{"formula": "In2GaP2As", "sg": "Imm2", "case": "neutral antisite P on the Ga sublattice (P_{Ga}), simulation box of 30 atoms", "xc": "DFT (LDA)", "theoretical largest gap near E_F [eV]": 0.220, "theoretical energy gap between occupied and unoccupied states [eV]": 0.220}
{"formula": "PdNiGe2", "sg": "Pmm2", "xc": "DFT (PBE)", "DOS within ~0.2 eV of E_F [states/eV per atom]": 0.309, "average electron speed at the Fermi level [10⁵ m/s]": 6.078, "Voigt–Reuss–Hill shear modulus [GPa]": 36.45, "Young's modulus E in the Hill approximation [GPa]": 99.67, "Hill-averaged Poisson ratio": 0.367, "longitudinal wave velocity of the polycrystalline aggregate [km s⁻¹]": 4.473}
{"formula": "ScInO3", "sg": "R-3", "xc": "DFT (PBEsol)", "single-crystal elastic constant C33 [GPa]": 233.8, "single-crystal elastic constant C44 [GPa]": 72.17, "Hill-averaged Poisson ratio": 0.320, "longitudinal wave velocity of the polycrystalline aggregate [km s⁻¹]": 6.927, "transverse sound velocity v_t of the polycrystalline aggregate [km s⁻¹]": 3.564, "Debye temperature (elastic) [K]": 517.2}
{"formula": "InGaAlSb3", "sg": "P3m1", "case": "(11-20) surface, 4.4-Å-thick slab", "xc": "PBE+D3", "E_vac − E_VBM [eV]": 4.77}
{"formula": "Mg2GeSiN4", "sg": "Pc", "xc": "HSE06@PBE", "theoretical VBM–CBM gap [eV]": 4.85}
{"formula": "InGaSb2", "sg": "C222", "xc": "DFT (PBEsol)", "DOS within ~0.4 eV of E_F [states/eV per atom]": 0.407}
{"formula": "GeSi3", "sg": "C2/m", "xc": "DFT (LDA)", "Debye temperature (elastic) [K]": 538.1}
{"formula": "Ta", "sg": "Im-3m", "case": "(110) surface, 7.0 Å film", "xc": "DFT (PBEsol)", "DOS within ~0.2 eV of E_F [states/eV per atom]": 1.260}
{"formula": "V5B2Si", "sg": "Fmmm", "case": "Nb-for-vanadium substitution (Nb_{V}) (3-fold site), 1 in every 20 substituted", "xc": "DFT (PBE)", "DOS within ~0.4 eV of E_F [states/eV per atom]": 0.459}
{"formula": "H-phase Ti2CS", "xc": "DFT (r2SCAN)", "formation energy per atom [eV/atom]": -1.47}
{"formula": "AlBN2", "sg": "P-4m2", "case": "Pb-for-Al substitution (Pb_{Al}), 1 in every 8 substituted", "xc": "DFT (r2SCAN)", "theoretical largest gap near E_F [eV]": 2.365, "theoretical energy gap between occupied and unoccupied states [eV]": 0.576}
{"formula": "TiWTe8", "sg": "P422", "case": "(110) surface, 9.1-Å-thick slab", "xc": "HSEsol", "remark": "doubtful: the step to a band edge, which was taken from another method's bands, may not hold here", "theoretical lowest direct bandgap [eV]": 0.413}
{"formula": "SnSiO4", "sg": "Cmmm", "xc": "DFT (PBEsol)", "unit-cell parameter a [angstrom]": 6.278, "b-axis length [angstrom]": 6.436, "unit-cell edge length c [angstrom]": 2.956}
{"formula": "TaNbC", "sg": "P3m1", "case": "(11-20) surface, 7.8-Å-thick slab", "xc": "DFT (PBE)", "remark": "doubtful: it includes the strain energy of another functional's geometry", "E_surf [J/m^2]": 3.27}
{"formula": "Hf4TeSe6S", "sg": "P3m1", "xc": "PBE+D3(BJ)", "formation energy per atom [eV/atom]": -1.31}
{"formula": "wurtzite GaP", "sg": "P63mc", "case": "(10-10) surface, 6.7 Å film", "xc": "DFT (PBE)", "E_vac − E_VBM [eV]": 5.34, "lab value": "GaP (F-43m): ionisation energy = 5.83 eV (photothreshold)"}
{"formula": "cubic scandium(III) nitride", "xc": "PET-OMat-S (machine-learned potential)", "formation energy per atom [eV/atom]": -1.97, "lab value": "formation enthalpy = -313.8 kJ/mol (cubic, 298 K)"}
{"formula": "ZrTiSe4", "sg": "P2/m", "case": "nanosheet, 2L", "xc": "PBE+D3(BJ)", "remark": "doubtful", "DOS within ~0.2 eV of E_F [states/eV per atom]": 0.164}
{"formula": "CdGeZn2Sn2O8", "sg": "C2/m", "xc": "DFT (PBE)", "remark": "doubtful: it includes the strain energy of another functional's geometry", "excess enthalpy over a mechanical mixture of Imma CdZnSnO4 and Imma GeZnSnO4 [meV per atom]": -8.978}
{"formula": "TiTaCoAl3", "sg": "Amm2", "case": "(010) surface, 7.3-Å-thick slab", "xc": "DFT (r2SCAN)", "DOS within ~0.2 eV of E_F [states/eV per atom]": 0.575}
{"formula": "Cu3Mg2CdP4", "sg": "P-42m", "xc": "SevenNet-0 (machine-learned potential)", "formation energy per atom [eV/atom]": -0.16}
{"formula": "MgGeSi2N4", "sg": "I-4", "xc": "DFT (LDA)", "remark": "doubtful: the cell and its end members may not have kept one structure", "excess enthalpy over a mechanical mixture of I-42d MgSiN2 and I-42d GeSiN2 [meV per atom]": 37.63}
{"formula": "double perovskite barium yttrium niobate", "xc": "DFT (PBE)", "theoretical VBM–CBM gap [eV]": 3.02, "lab value": "band gap = 3.8 eV (powder, diffuse reflectance)"}
{"formula": "CoAl2", "sg": "I4/mmm", "xc": "DFT (PBEsol)", "DOS within ~0.2 eV of E_F [states/eV per atom]": 0.467, "average electron speed at the Fermi level [10⁵ m/s]": 3.341, "Voigt–Reuss–Hill shear modulus [GPa]": 71.75, "Young's modulus E in the Hill approximation [GPa]": 186.0, "single-crystal elastic constant C11 [GPa]": 187.8, "single-crystal elastic constant C12 [GPa]": 156.0}
{"formula": "InAl3As4", "sg": "P-4m2", "case": "neutral missing Al atom (V_{Al}) (site 2 of 2), simulation box of 32 atoms", "xc": "DFT (LDA)", "remark": "doubtful", "net magnetic moment of the simulation cell (spin only) [μ_B]": 0.002, "maximum spin magnetic moment on a single atom [μ_B]": 0.000}
{"formula": "Na3CaLuSe4", "sg": "P-43m", "case": "neutral antisite Na on the Ca sublattice (Na_{Ca}), 36-atom supercell, elemental reference states", "xc": "DFT (r2SCAN)", "remark": "doubtful: it includes the strain energy of another functional's geometry", "formation enthalpy [eV]": 2.23}
{"formula": "ferroelectric lithium metatantalate", "sg": "R3c", "case": "neutral missing O atom (V_{O}), 40-atom supercell, elemental reference states", "xc": "DFT (PBE)", "remark": "doubtful: it includes the strain energy of another functional's geometry", "formation enthalpy [eV]": 6.51}
{"formula": "zirconium disilicide (ZrSi2)", "sg": "Fddd", "case": "(001) surface, 4.5-Å-thick slab", "xc": "DFT (PBE)", "remark": "doubtful", "DOS within ~0.2 eV of E_F [states/eV per atom]": 0.798}
{"formula": "HfTaC2", "sg": "R-3m", "case": "neutral missing Ta atom (V_{Ta}), 28-atom supercell, elemental reference states", "xc": "DFT (PBEsol)", "formation enthalpy [eV]": 6.62}
{"formula": "WGeSi", "case": "thin film exposing the (100) face, thickness: approx. 8 Å", "xc": "DFT (PBE)", "theoretical VBM–CBM gap [eV]": 0.00}
{"formula": "ZrTi2N3", "sg": "Immm", "case": "(001) surface, 9.3-Å-thick slab", "xc": "DFT (PBE)", "density of states at the Fermi level [states/eV per atom]": 0.348}
{"formula": "Sn2AsPCl2", "sg": "Pm", "case": "nanosheet, 1-layer-thick film", "xc": "PBEsol+D3(BJ)", "theoretical VBM–CBM gap [eV]": 1.64}